Simulation summary

At the PBE+D3(BJ) level, ordered MoReS3.5Se0.5 [#156] shows a lattice parameter a of 3.142 Å, a c-axis lattice parameter of 24.26 Å, a calculated density of 6.948 g/cm^3 and a mean nearest-neighbor separation of 2.408 Å.
According to DFT (r2SCAN), Ga6AlSb7 [#44] (biaxially strained by +1% in the (001) plane) has a lattice parameter a of 4.391 Å, a unit-cell parameter b of 30.70 Å, a c-axis lattice parameter of 6.080 Å, a calculated density of 5.257 g/cm^3, a mean nearest-neighbor separation of 2.667 Å and a shortest Sb nearest-neighbour distance of 2.664 Å.
At the DFT (LDA) level, ordered LiTa0.5Nb0.5N2 [#12] shows a lattice parameter a of 10.04 Å, a unit-cell parameter b of 3.053 Å, a c-axis lattice parameter of 5.287 Å, a calculated density of 7.153 g/cm^3, a mean nearest-neighbor separation of 2.116 Å and a conventional unit-cell parameter β of 100.1 degrees.
At the DFT-PBE level, K2TaNbO6 [Fm-3m] shows a lattice parameter a of 8.048 Å, a calculated density of 5.710 g/cm^3, a mean nearest-neighbor separation of 2.177 Å, a shortest K nearest-neighbour distance of 2.845 Å and a distance from potassium to the furthest atom in its first coordination sphere of 2.845 Å.
According to DFT-PBEsol, W2CoNi [#225] (at 6 GPa) (remark: doubtful) has a lattice parameter a of 5.886 Å, a calculated density of 15.80 g/cm^3 and a mean nearest-neighbor separation of 2.549 Å.
At the DFT-PBE level, Li2TiWO6 [R3] shows a lattice parameter a of 5.110 Å, a c-axis lattice parameter of 13.71 Å, a calculated density of 5.486 g/cm^3, a mean nearest-neighbor separation of 1.890 Å, a shortest Li nearest-neighbour distance of 2.053 Å and a distance from lithium to the furthest atom in its first coordination sphere of 2.271 Å.
At the DFT-PBE level, ZrTe [P-6m2] (+1.5% biaxial strain in the (0001) plane) shows a lattice parameter a of 3.842 Å, a c-axis lattice parameter of 3.831 Å, a calculated density of 7.420 g/cm^3, a mean nearest-neighbor separation of 2.931 Å, a shortest Zr nearest-neighbour distance of 2.931 Å and a distance from zirconium to the furthest atom in its first coordination sphere of 2.931 Å. Experiment gives unstrained ZrTe (P-6m2) a = 3.763, c = 3.862 Å (diffraction).
At the rev-vdW-DF2 level, ordered SnS0.5Se0.5 [#38] shows a lattice parameter a of 4.194 Å, a unit-cell parameter b of 4.186 Å, a c-axis lattice parameter of 11.61 Å, a calculated density of 5.676 g/cm^3, a mean nearest-neighbor separation of 2.670 Å and a shortest Sn nearest-neighbour distance of 2.601 Å.
At the DFT-PBE level, ordered In0.5Al0.5Sb [#160] (under uniaxial strain of -2% in the [0001] direction) shows a lattice parameter a of 4.566 Å, a c-axis lattice parameter of 21.83 Å, a calculated density of 4.870 g/cm^3, a mean nearest-neighbor separation of 2.725 Å, a shortest In nearest-neighbour distance of 2.817 Å and a distance from indium to the furthest atom in its first coordination sphere of 2.840 Å.
According to DFT (LDA), hexagonal Mg2Ni has a lattice parameter a of 5.077 Å, a c-axis lattice parameter of 12.90 Å, a calculated density of 3.712 g/cm^3, a mean nearest-neighbor separation of 2.583 Å, a shortest Ni nearest-neighbour distance of 2.538 Å and a distance from nickel to the furthest atom in its first coordination sphere of 2.621 Å. Measurements on it find a = 5.207, c = 13.254 Å (Mg2Ni type) and a density of 3.46 g/cm³ (Mg2Ni type).
At the DFT-PBE level, Hf4Al2CN [#164] (biaxially strained by -2.4% in the (0001) plane) shows a lattice parameter a of 3.164 Å, a c-axis lattice parameter of 14.56 Å, a calculated density of 10.44 g/cm^3, a mean nearest-neighbor separation of 2.417 Å, a shortest Al nearest-neighbour distance of 2.958 Å and a distance from aluminum to the furthest atom in its first coordination sphere of 3.164 Å.
At the PBE+D3(BJ) level, ScBP2 [#164] shows a lattice parameter a of 3.218 Å, a c-axis lattice parameter of 12.34 Å, a calculated density of 3.531 g/cm^3, a mean nearest-neighbor separation of 2.160 Å, a shortest Sc nearest-neighbour distance of 2.568 Å and a distance from scandium to the furthest atom in its first coordination sphere of 2.734 Å.
According to PBE+U, RbKNiO2 [#15] has a lattice parameter a of 7.242 Å, a unit-cell parameter b of 11.26 Å, a c-axis lattice parameter of 5.692 Å and a conventional unit-cell parameter β of 123.2 degrees.
At the DFT-PBEsol level, Ti2Nb2CN3 [Pmmm] shows a lattice parameter a of 3.054 Å, a unit-cell parameter b of 4.311 Å, a c-axis lattice parameter of 6.134 Å, a calculated density of 6.901 g/cm^3, a mean nearest-neighbor separation of 2.147 Å and a shortest Nb nearest-neighbour distance of 2.134 Å.
According to DFT-PBE, MgGeN2 [#156] has a lattice parameter a of 3.244 Å, a c-axis lattice parameter of 5.409 Å, a calculated density of 4.209 g/cm^3 and a mean nearest-neighbor separation of 1.893 Å. Experiment gives MgGeN2 (Pna21) a density of 4.41 g/cm³ (X-ray density, X-ray powder diffraction).
According to DFT-PBEsol, ordered Hf0.5Ti0.5O2 [#119] has a lattice parameter a of 3.878 Å, a c-axis lattice parameter of 10.03 Å, a calculated density of 6.396 g/cm^3, a mean nearest-neighbor separation of 1.978 Å, a shortest Hf nearest-neighbour distance of 2.012 Å and a distance from hafnium to the furthest atom in its first coordination sphere of 2.133 Å. As measured, Hf0.5Ti0.5O2 (Pbcn) has a density of 7.21 g/cm³.